crystal & space group & case & experiment & functional & remark & result \\
\hline
W2Ru3Pt3 & P-6m2 & - & - & r2SCAN meta-GGA & - & phonon-limited resistivity at 300 K 25.7 μΩ cm \\
Ag$_{2}$B$_{2}$TeS$_{2}$Se & C2, monoclinic & - & - & HSE06 hybrid DFT & - & calculated band gap 1.98 eV \\
GaAl$_{3}$N$_{4}$ & R3m, rhombohedral & - & Al0.75Ga0.25N (alloy, wurtzite, P63mc): band gap = 5.25 eV (film, 300 K, deep-UV photoluminescence) & mTASK & - & calculated band gap 4.35 eV \\
Li$_{4}$BrCl$_{3}$ & Amm2, orthorhombic & - & - & GGA-PBEsol & - & lowest optical phonon at the zone centre (negative if imaginary) 25.68 cm⁻¹; mean electronic relative permittivity 2.539; long-wavelength refractive index (mean over directions) 1.593 \\
Nb$_{3}$TiC$_{4}$ & Cmmm, orthorhombic & - & - & MACE-MPA-0 (machine-learned potential) & - & shear modulus (Hill average) 187.9 GPa; Young's modulus (Hill average) 469.6 GPa; Poisson's ratio (Hill average) 0.250; longitudinal speed of sound in a polycrystal 8.968 km/s; transverse speed of sound in a polycrystal 5.178 km/s; elastic Debye temperature 767.3 K \\
Ca$_{3}$NSb & Pm$\bar{3}$m, cubic & P = 4.5 GPa & - & GW (G₀W₀@PBE) & - & calculated band gap 0.83 eV \\
ScZr$_{3}$ & P4/mmm, tetragonal & lattice fixed to that of YZr$_{3}$ & - & HSE06 hybrid DFT & - & calculated band gap 0.00 eV \\
AgIn$_{2}$AsSe$_{2}$ & I$\bar{4}$m2, tetragonal & - & - & optB88-vdW & - & shear modulus (Hill average) 13.38 GPa; Young's modulus (Hill average) 36.56 GPa; elastic constant C11 71.38 GPa; elastic constant C12 26.26 GPa; elastic constant C13 39.14 GPa; elastic constant C33 58.05 GPa \\
In$_{5}$PSb$_{4}$ & Imm2, orthorhombic & - & - & HSE06 hybrid DFT & - & calculated band gap 0.24 eV \\
Sc$_{2}$ZnSnO$_{6}$ & R3, rhombohedral & +2% uniaxial strain parallel to [0001] & - & GGA-PBEsol & - & volume 11.6 Å³/atom \\
La$_{6}$Pb$_{3}$O$_{2}$ & I4/mmm, tetragonal & - & - & MACE-MPA-0 (machine-learned potential) & - & volume 29.9 Å³/atom \\
SrLaS2F & P4/nmm & - & - & PET-MAD-S 1.6 (machine-learned potential) & doubtful: the cell is unstable against strain in DFT & shear modulus (Hill average) 19.27 GPa; Young's modulus (Hill average) 51.86 GPa; elastic constant C11 107.5 GPa; elastic constant C12 37.61 GPa; elastic constant C13 34.78 GPa; elastic constant C33 81.11 GPa \\
BaCdIn$_{3}$ & I$\bar{4}$m2, tetragonal & -2% uniaxial strain parallel to [100] & - & r2SCAN meta-GGA & - & lowest optical phonon at the zone centre (negative if imaginary) 31.89 cm⁻¹ \\
PbNb$_{2}$O$_{6}$ & C2/m, monoclinic & - & - & PBEsol+U & - & hole mass (harmonic mean over directions) 0.699 m_e \\
BaIr$_{2}$Sb$_{2}$ & I4/mmm, tetragonal & - & - & DFT-LDA & - & energy of formation -0.38 eV/atom \\
ZnGeTe$_{2}$ & P3m1, trigonal & - & - & revM06 & - & calculated smallest direct gap 3.230 eV \\
Hf2N2Se & P63/mmc & +0.75% biaxial strain in the (0001) plane & - & GGA-PBEsol & - & lowest optical phonon at the zone centre (negative if imaginary) 52.97 cm⁻¹ \\
MnRh$_{2}$Ga & Fm$\bar{3}$m, cubic & - & - & PBEsol+SOC & - & density of states within about 0.2 eV of the Fermi level 0.627 states/eV per atom; largest spin moment on one atom 3.414 μB; largest orbital moment on one atom, in size 0.033 μB \\
MgZn$_{4}$O$_{5}$ & C2/m, monoclinic & - & - & rigid-ion Morse (force field) & - & volume 9.1 Å³/atom \\
Ba$_{4}$SnSiTe$_{8}$ & Pm, monoclinic & - & - & r2SCAN meta-GGA & - & hole mass (harmonic mean over directions) 0.363 m_e \\
NaYW2O8 & I-4 & on the lattice of NaBiW2O8 & - & PET-OMAD-S (machine-learned potential) & without LO-TO splitting & top optical phonon 889 cm-1 \\
Cs$_{3}$RbAu$_{2}$Sb$_{2}$ & Pm, monoclinic & - & - & PBEsol+D3(BJ) & doubtful: it relaxed to a cell whose proportions differ from the given one's by over 8% & energy of formation -0.49 eV/atom \\
Li$_{3}$AsSe$_{4}$ & P$\bar{4}$3m, cubic & - & - & GGA-PBEsol & - & energy of formation -0.63 eV/atom \\
Si$_{3}$Ge$_{7}$ & R3m, rhombohedral & - & - & DFT-LDA & - & energy of formation 0.01 eV/atom \\
RbAgH$_{2}$Br$_{4}$ & I222, orthorhombic & - & - & MACE-MPA-0 (machine-learned potential) & without LO-TO splitting & top optical phonon 723 cm-1 \\
IrPb2 & Fm-3m & - & - & r2SCAN meta-GGA & - & lattice constant a 6.632 Å; density 13.81 g/cm³; mean distance to the nearest neighbour 2.872 Å; mean distance from Pb to its 4 nearest neighbours 2.872 Å \\
TlSiP & R3m & - & - & r2SCAN meta-GGA & without LO-TO splitting & top optical phonon 466 cm-1 \\
InGa3Te3S & P3m1 & -2% biaxial strain in the (0001) plane & - & SCAN+rVV10 & - & energy relative to the unstrained cell 5.561 meV/atom; mean in-plane stress, positive in tension -2.014 GPa \\
ScF3 & Pm-3m & - & - & r2SCAN+D3(BJ) & - & calculated smallest direct gap 7.530 eV \\
CuGa$_{2}$AsS$_{2}$ & I$\bar{4}$m2, tetragonal & +2% uniaxial strain parallel to [100] & - & r2SCAN meta-GGA & - & volume 20.1 Å³/atom \\
KAg$_{2}$ & Imma, orthorhombic & lattice fixed to that of KIn$_{2}$ & - & r2SCAN meta-GGA & - & lowest optical phonon at the zone centre (negative if imaginary) -33.19 cm⁻¹ \\
ZrTa$_{2}$C & P6$_{3}$/mmc, hexagonal & - & - & SCAN+rVV10 & - & calculated band gap 0.00 eV \\